Calculated properties

[phonons alone in PBEsol, at 300 K] tetragonal ThMgSn [I4/mmm]: electronic mean free path ℓ at room temperature = 11.0 nm
[isotropic Eliashberg theory in r²SCAN] hexagonal YPdIn [P-62m]: superconducting critical temperature Tc from the isotropic Eliashberg equations = 3.9 K
[r²SCAN+rVV10] NaReP2 [P63/mmc]: formation energy = -0.46 eV per atom
[r²SCAN+rVV10] BaTeO3 [R3m]: ρ = 6.12 g/cm³, energy relative to competing phases = 97 meV atom⁻¹, cohesive energy (E_coh) = 4.71 eV per atom
[r2SCAN meta-GGA] trigonal Cd2O(OH)2 [P-3m1]: volume per atom = 11.2 Å³/atom
[HSE06 hybrid DFT] rhombohedral AgBe2AlS4 [R3m]: theoretical smallest direct gap = 3.67 eV
[HSE06 hybrid DFT] hexagonal KBeP [P63/mmc]: volume per atom = 20.8 Å³/atom
[r2SCAN meta-GGA] skutterudite YOs4P12: volume per atom = 15.5 Å³/atom
[r²SCAN+D4] monoclinic tungsten dichloride dioxide [Cc]: net magnetic moment μ = 0.00 μ_B/atom
[r2SCAN meta-GGA] orthorhombic Cu2ZnSiTe4 [Pmm2], temperature: 600, doping: 20: theoretical Eg of the input bands (negative values indicate overlap) = -0.20 eV
[r2SCAN meta-GGA] Ba2Sr3Ge3 [I4cm]: ρ = 4.47 g/cm³, energy relative to competing phases = 26 meV atom⁻¹, cohesive energy (E_coh) = 3.29 eV per atom, D(EF) = 0.12 per eV per atom
[r2SCAN meta-GGA] BaTc4P2 [Cmmm]: spin polarization P of the electric current (P < 0 for minority spin) = 0.0 %
[r²SCAN, of the electrons alone, at long wavelengths] orthorhombic Cs2BaF4 [Cmmm]: optical refractive index = 1.395, double refraction = 0.042
[r2SCAN meta-GGA] tetragonal La5Ga3 [I4/mcm]: formation energy = -0.54 eV per atom
[r²SCAN+rVV10] monoclinic NaPb2BiTe4 [P2/m]: theoretical bandgap energy = 0.34 eV
[r2SCAN meta-GGA] trigonal CsLaHg2Cd2 [P-3m1]: ρ(300 K) = 59.8 μΩ cm
[DFT (PBEsol)] tetragonal CaZn2Al2 [I4/mmm]: ρ(300 K) for 8 nm × 8 nm wire = 20.0 μΩ cm
[r2SCAN meta-GGA] MgCdGeSe4 [Pnma]: volume per atom = 25.0 Å³/atom
[HSE06 hybrid DFT] (NO)(BrF6) [R3]: theoretical bandgap energy = 3.45 eV
[r²SCAN+D4] orthorhombic PTeCl9 [Ima2]: volume per atom = 28.2 Å³/atom [expt.: volume 28.65 Å³/atom (diffraction)]
[r2SCAN meta-GGA] orthorhombic LiPdCu [Cmmm]: net magnetic moment μ = 0.00 μ_B/atom
[an optimally tuned hybrid with spin-orbit coupling] tetragonal Ac2ThO4Te [P4/mmm]: theoretical bandgap energy = 3.32 eV
[r²SCAN+rVV10] Hf3GeO8 [I-42m]: net magnetic moment μ = 0.00 μ_B/atom
[r²SCAN's bands fitted to HSE06's (with spin-orbit coupling)] rhombohedral molybdenum sulfide selenide [R3m], temperature: 300, bands: hse06, carriers: holes, doping: 19: energy gap Eg of the band structure used, at the HSE06+SOC level = 1.09 eV
[DFT-LDA] trigonal Ta2Si2CN4 [P-3m1]: volume per atom = 10.4 Å³/atom
[a learned potential (on structures that it relaxed and DFT didn't)] tetragonal sodium tetrachloroiodate [I4/mcm], ion: Na, by: vacancy, directions: 1: Em(V_Na) along the lowest-barrier path (MLIP) = 0.60 eV
[r2SCAN meta-GGA] trigonal Nb2Ni11Ga7 [P-3m1]: formation energy = -0.35 eV per atom
[evGW0 from r²SCAN] HAsO2 [P21]: minimum vertical QP gap in eigenvalue-only self-consistent GW with fixed W (evGW0) = 6.96 eV
[r²SCAN, averaged at 300 K] delafossite AgScO2 [R-3m]: avg. mh* = 0.94 mₑ
[r²SCAN+rVV10] KNO3 [R3m]: theoretical bandgap energy = 3.61 eV
[DFT (PBEsol)] cubic PaRhSn [F-43m]: theoretical smallest direct gap = 0.44 eV
[r²SCAN+rVV10] monoclinic AsTeBr [C2/m]: maximum eigenvalue of the hole effective-mass tensor = 2.57 mₑ, vertical energy spacing from the valence band edge to the next band below = 0.97 eV, minimum interband spacing to the next-higher band over near-edge electron states = 1.23 eV, minimum splitting between the top two valence bands near the VBM = 0.73 eV, larger of the average electron and hole effective masses = 0.70 mₑ, contrast in directionality between electrons and holes = 11.2